Calculated properties

| Formula | Symmetry | System | Theory | Remark | Result | observed |
|---|---|---|---|---|---|---|
| In2Ga2PAs3 | P3m1 | - | GW (G0W0 from r²SCAN) | - | calculated energy gap 0.54 eV | - |
| tetragonal Ta-Nb compound Ta2Nb | No. 139 | - | hybrid DFT (HSE06) | doubtful: it includes the strain energy of another functional's geometry | formation energy 0.00 eV atom⁻¹ | - |
| B1 magnesium selenide | - | uniaxial strain ε = +2.4% along [001] | DFT (PBEsol) | - | energy relative to the unstrained structure 3.323 meV atom⁻¹; uniaxial stress (tension positive) 2.424 GPa | - |
| AlSbO4 | P3121 | on the lattice of AlAsO4 | DFT-LDA | - | calculated energy gap 2.48 eV | - |
| orthorhombic KTaO3 (potassium metatantalate) | No. 65 | - | DFT (r2SCAN) | - | calculated energy gap 2.64 eV | KTaO3 (Pm-3m): band gap = 3.6 eV (powder, diffuse reflectance absorption spectroscopy) |
| gamma-CuTi-type TiAg | - | sheared by +3.6% between the [100] and [001] axes | HISS | - | lowest Γ-point phonon frequency excluding acoustic modes (imaginary reported as negative) 85.77 1/cm | - |
| tetragonal Zn4OTe2S | No. 111 | - | DFT (r2SCAN) | - | calculated energy gap 0.00 eV | - |
| monoclinic C2H6Zn | No. 14 | P = 1 GPa | HSE06+D3 | without LO-TO splitting | highest phonon wavenumber at q = 0 (without LO–TO splitting) 3136 1/cm | - |
| tetragonal Y-Ag-Ga compound YAg2Ga2 | No. 139 | - | rev-vdW-DF2 | - | average DOS within approximately ±0.2 eV of the Fermi level 0.553 states/eV per atom | - |
| rhombohedral ordered In0.4Ga0.6P0.8Sb0.2 | No. 160 | (0001)-plane biaxial strain: -0.8% | DFT (PBEsol) | without LO-TO splitting | highest phonon wavenumber at q = 0 (without LO–TO splitting) 364 1/cm | - |
| tetragonal Ti-Ir-Rh compound TiIrRh2 | No. 123 | - | hybrid DFT (HSE06) | - | average DOS within approximately ±0.4 eV of the Fermi level 0.578 states/eV per atom; highest phonon frequency at q = 0 for the cell used in the calculation 274.7 1/cm | - |
| cubic RhAsSe | No. 198 | - | HISS | - | mean atomic volume 17.3 A^3/atom | - |